Computed values

DFT-r2SCAN gives BiAuF$_{4}$ (Cmmm) an effective mass of electrons of 0.66 m_0.

DFT-PBE predicts that O3-type NaCrS2 (R-3m) (-3% biaxial strain in the (0001) plane, other dimensions held) has a net spin moment of 0.75 μ_B/atom.

DFT-PBEsol predicts that Mn$_{2}$SeTe (P$\bar{6}$m2) (ε_[0001] = -3.6%, uniaxial) has a mean Fermi speed of 3.099 10⁵ m/s, a maximum local spin moment of 3.616 μB, a strain energy of 6.503 meV per atom and a uniaxial stress (tension positive) of -2.580 GPa.

PW91 predicts that Sn$_{2}$ZnCdO$_{6}$ (R3) has a computed smallest valence-to-conduction band gap at the same k-point of 1.342 eV.

HSE06@PBE gives Li$_{6}$O$_{2}$ClBr (P4/mmm) (under biaxial strain of -2% in the (001) plane) a computed bandgap of 6.05 eV.

PET-OMAD-S (machine-learned potential) gives ZrTeO$_{4}$F$_{2}$ (Pmmm) a lowest q = 0 optical phonon frequency ν$_{opt}$ (minus sign if imaginary) of -134.6 cm⁻¹.

DFT-PBE predicts that PbHfO3 (P4mm) has an energy relative to the Pm$\bar{3}$m phase of -25.10 meV per atom.

DFT-r2SCAN gives NbGaO$_{4}$ (Cmmm) a hole effective mass (harmonic mean over directions) of 1.756 m_0.

DFT-PBEsol gives AlSc$_{2}$YN$_{4}$ (I$\bar{4}$m2) (biaxially strained by +1.5% in the (001) plane, cell otherwise fixed) an effective mass of electrons of 0.23 m_0.

PET-OMat-S (machine-learned potential) gives Al$_{2}$InN$_{3}$ (Cmc2$_{1}$) (ε_[001] = -1.5%, uniaxial) a mean atomic volume of 12.1 Å^3/atom.

PBE+U predicts that huntite-type Al$_{3}$GdB$_{4}$O$_{12}$ has a maximum local spin moment of 6.840 μB.

DFT-PBE predicts that zinc-blende GaAs (under biaxial strain of -2% in the (001) plane) has a volumetric mass density of 5.125 g/cm³, an average nearest-neighbor distance ⟨d$_{NN}$⟩ of 2.479 Å, a shortest Ga–X distance (X in the first shell) of 2.479 Å, a maximum first-shell Ga–neighbour separation r$_{max}$ of 2.479 Å and an out-of-plane strain ε$_{⊥}$ for the (001) orientation of 1.734 %. Measurements on unstrained GaAs (sphalerite, F-43m) find a density of 5318 kg/m³.

PET-OMAD-S (machine-learned potential) predicts that ferroelectric NbLiO$_{3}$ has a mean atomic volume of 10.5 Å^3/atom. Experiment gives NbLiO3 (R3c) a volume of 10.62 Å³/atom (293 K, diffraction).

rev-vdW-DF2 predicts that MoW$_{3}$Se$_{4}$Te$_{4}$ (Pm) ([100] axis strained by +2.4%, remaining dimensions unchanged) has a hole effective mass (harmonic mean over directions) of 1.230 m_0, a strain energy of 5.799 meV per atom and a uniaxial stress (tension positive) of 3.336 GPa.

DFT-PBEsol gives Ge$_{3}$Si$_{3}$N$_{8}$ (P$\bar{6}$) a length of lattice vector a of 7.833 Å, a c-axis lattice parameter of 2.994 Å, a volumetric mass density of 4.323 g/cm³, an average nearest-neighbor distance ⟨d$_{NN}$⟩ of 1.766 Å, a shortest N–X distance (X in the first shell) of 1.736 Å and a maximum first-shell N–neighbour separation r$_{max}$ of 1.855 Å.

DFT-PBEsol predicts that YSc3As4 (R-3m) has a volumetric mass density of 5.218 g/cm³, an average nearest-neighbor distance ⟨d$_{NN}$⟩ of 2.736 Å, a length of lattice vector a of 3.894 Å, a c-axis lattice parameter of 38.06 Å and an average of the 6 shortest interatomic distances from the As site of 2.752 Å.

PBE+D3 gives SiO$_{2}$ (P6$_{2}$22) a mean atomic volume of 13.9 Å^3/atom. In experiments on it, the volume is 13.23 Å³/atom (diffraction).

DFT-PBEsol predicts that Zn2SSe (P-4m2) (-2.4% biaxial strain in the (001) plane, other dimensions held) (remark: without LO-TO splitting) has a highest Γ-point phonon frequency of 310 cm⁻¹.

PET-OMat-S (machine-learned potential) gives a 2D sheet of GaS (uniaxially strained in-plane by -0.8%, normal to a shortest lattice vector) a lowest q = 0 optical phonon frequency ν$_{opt}$ (minus sign if imaginary) of 67.71 cm⁻¹.

DFT-PBE predicts that Nb$_{5}$ZrN$_{6}$ (Cmmm) (at 3 GPa) has a mean atomic volume of 10.9 Å^3/atom.

DFT (LDA) gives Al$_{3}$PAs$_{2}$ (I$\bar{4}$m2) (ε_[100] = +0.75%, uniaxial) a lowest q = 0 optical phonon frequency ν$_{opt}$ (minus sign if imaginary) of 90.09 cm⁻¹, an average electronic part of the relative permittivity of 9.121 and a static refractive index n(0) averaged over directions of 3.020.

SevenNet-0 (machine-learned potential) gives PtCuAl2 (P4/mmm) a mean atomic volume of 14.1 Å^3/atom.

SevenNet-l3i5 (machine-learned potential) gives Al$_{2}$Hg$_{3}$S$_{6}$ (R3) a Voigt–Reuss–Hill shear modulus of 14.64 GPa, a VRH-averaged elastic modulus E of 38.61 GPa, an elastic stiffness coefficient c$_{11}$ of 54.53 GPa, an elastic stiffness coefficient c$_{12}$ of 25.80 GPa, an elastic stiffness coefficient c$_{13}$ of 24.17 GPa and an elastic stiffness coefficient c$_{33}$ of 63.52 GPa.

DFT (LDA) predicts that SnCuAg$_{2}$ (P2$_{1}$/m) (under biaxial strain of +1.5% in the (100) plane) has a length of lattice vector a of 4.749 Å, a unit cell dimension b of 4.554 Å, a c-axis lattice parameter of 6.073 Å, a volumetric mass density of 10.06 g/cm³, an average nearest-neighbor distance ⟨d$_{NN}$⟩ of 2.707 Å and a shortest Ag–X distance (X in the first shell) of 2.671 Å.